delafossite CuInO2
functional: LDA
theoretical band gap: 0.47 eV

P4SO7 (P-1)
functional: HSE06+D3
length of lattice vector a: 6.859 Å
lattice parameter b: 7.155 Å
lattice constant c: 8.106 Å
theoretical density: 2.318 g/cm³
mean nearest-neighbour (NN) spacing: 1.596 Å

NiCu2Al4 (Cmmm)
functional: r²SCAN
formation energy: -0.36 eV/atom

NbPtS2Se2 (Pm), under 1 GPa pressure
functional: r2SCAN+D3(BJ)
length of lattice vector a: 5.798 Å
lattice parameter b: 3.503 Å
lattice constant c: 5.911 Å
theoretical density: 7.055 g/cm³
mean nearest-neighbour (NN) spacing: 2.454 Å
distance from platinum to the closest atom in its first coordination shell: 2.406 Å

Na4UO5 (I4/m)
functional: r²SCAN
static k value: 10.7

Ag2MnCl4 (I-4)
functional: GGA-PBEsol
electron effective mass m*: 0.34 m_0

ilmenite-type ZnSnO3 (R-3)
functional: HSE06
theoretical band gap: 3.37 eV
experiment: optical gap 3.7 eV (at an unstated temperature, by optical absorption)

Ta4ReWMnCu (Pmm2)
functional: GGA-PBEsol
theoretical density: 16.41 g/cm³
mean nearest-neighbour (NN) spacing: 2.665 Å
length of lattice vector a: 3.153 Å
lattice parameter b: 13.27 Å
lattice constant c: 8.793 Å
average of the 8 shortest interatomic distances from the Cu site: 2.714 Å

Ca6HfS8 (Fm-3m), +3% [111] uniaxial strain
functional: GGA-PBEsol
hole effective mass (harmonic mean over directions): 0.603 m_0
strain energy per atom: 4.872 meV/atom
uniaxial normal stress (compression negative): 2.337 GPa

Mn3Si (P63/mmc), on the lattice of Mn3Ge
functional: GGA-PBEsol
net magnetization: 1.13 μ_B/atom

Ag2AlInO4 (P2/m)
functional: r²SCAN
electron effective mass m*: 0.39 m_0

MoCr4Ga (F-43m)
functional: r²SCAN
B0: 240 GPa